DFT results

tetragonal CaSnZr₂O₆ in No. 123; WC (remark: doubtful); directional harmonic mean hole mass ⟨1/m_h*⟩⁻¹ 1.799 m_e
Pb2SnTiO6 in Imm2; mBJ; conduction-band effective mass 0.51 m_e
Ga3Al3As5Sb in P3m1, -1.5% biaxial strain in the (10-10) plane; GFN1-xTB (tight binding); average volume per atom 23.2 A^3/atom
trigonal SiGe in No. 156, (0001)-plane biaxial strain: +3%, cell clamped out of plane; GFN1-xTB (tight binding); lowest zone-center optical phonon frequency (negative if imaginary) 51.40 cm-1
Ruddlesden–Popper Sr₃V₂O₇; DFT (PBE); ρ_calc 5.201 g/cm^3; average nearest-neighbor distance 2.104 Å; cell parameter a 3.874 Å; unit cell dimension c 20.29 Å; average nearest-neighbor distance at the 6-coordinate V site 1.941 Å [measured: a = 3.839, c = 20.25 Å (tetragonal, polycrystal, powder X-ray diffraction)]
orthorhombic TaNbAsP in No. 44, -3.6% (010) biaxial strain; r2SCAN meta-GGA; cell parameter a 3.255 Å; cell parameter along the b axis 3.519 Å; unit cell dimension c 11.19 Å; ρ_calc 9.843 g/cm^3; average nearest-neighbor distance 2.520 Å; shortest bond length from Ta to its first coordination sphere 2.476 Å
rhombohedral Cd₂SeTe in No. 160, (0001)-plane biaxial strain: +2%, cell clamped out of plane; PET-OMAD-S (machine-learned potential) (remark: without LO-TO splitting); top zone-centre optical mode 164 cm-1
orthorhombic Al₃P₂As in No. 44, (001)-plane biaxial strain: +2.4%, cell clamped out of plane; GW (G₀W₀@PBE); computed minimum direct band gap 2.384 eV
trigonal MnFeCo₄Ni₂ in No. 156; DFT (PBEsol); cell parameter a 2.453 Å; unit cell dimension c 15.95 Å; ρ_calc 9.267 g/cm^3; average nearest-neighbor distance 2.419 Å; shortest bond length from Mn to its first coordination sphere 2.371 Å; distance from Mn to its farthest first-shell neighbor 2.453 Å
monoclinic Si₄CSn₃ in No. 6; DFT (PBEsol); formation energy per atom 0.31 eV/atom
triclinic TaNbSb₂ in No. 1, ordering with P1 symmetry, 56% of pairs unlike; DFT (PBEsol); relative energy vs. Imm2 ordering 0.177 meV atom⁻¹
Y2PdCdSn4 in P4/mmm; PET-OMat-S (machine-learned potential); VRH shear modulus G 18.69 GPa; E_VRH 51.17 GPa; elastic stiffness coefficient c11 77.97 GPa; elastic stiffness coefficient c12 64.48 GPa; elastic stiffness coefficient c13 51.53 GPa; elastic stiffness coefficient c33 95.60 GPa
CdCl2-type NiCl2 in R-3m, -3% biaxial strain in the (0001) plane; DFT-LDA; lowest zone-center optical phonon frequency (negative if imaginary) 187.5 cm-1
hexagonal La₂Co₂I in No. 187; BLYP; average DOS within approximately ±0.2 eV of the Fermi level 0.720 states/eV per atom
Fe4GeSi3 in R3; PET-OMat-S (machine-learned potential); average volume per atom 11.4 A^3/atom
rhombohedral ScGaO₃ in No. 155; PBEsol+D3(BJ); conduction-band effective mass 0.46 m_e
trigonal CdZnS₂ in No. 156, -2.4% (0001) biaxial strain; DFT (PBE); cell parameter a 3.906 Å; unit cell dimension c 6.727 Å; ρ_calc 4.520 g/cm^3; average nearest-neighbor distance 2.391 Å; shortest bond length from Zn to its first coordination sphere 2.341 Å; distance from Zn to its farthest first-shell neighbor 2.383 Å
orthorhombic GaAlAsSb in No. 25, -1% axial strain in the [100] direction; MACE-MPA-0 (machine-learned potential); average volume per atom 26.4 A^3/atom
MgCu2N2 in P-3m1; PET-OMAD-S (machine-learned potential); lowest zone-center optical phonon frequency (negative if imaginary) 127.9 cm-1
cubic Rb₂ScAgBr₆ in No. 225; rSCAN; conduction-band effective mass 0.52 m_e
zinc-blende CdTe in F-43m, -1% uniaxial strain along [001]; HSE06 hybrid DFT; computed E_gap 1.14 eV [measured: unstrained CdTe (sphalerite, F-43m): band gap 1.5 eV (at Γ)]
orthorhombic Mg₂Zn₃O₅ in No. 44, -1% (010) biaxial strain; rigid-ion Morse (force field); average volume per atom 11.7 A^3/atom
orthorhombic TiSiO₄ in No. 65; MS2; directional harmonic mean hole mass ⟨1/m_h*⟩⁻¹ 1.833 m_e
rock salt MgS in No. 225; rev-vdW-DF2; average volume per atom 17.5 A^3/atom [measured: volume 17.61 Å³/atom (diffraction)]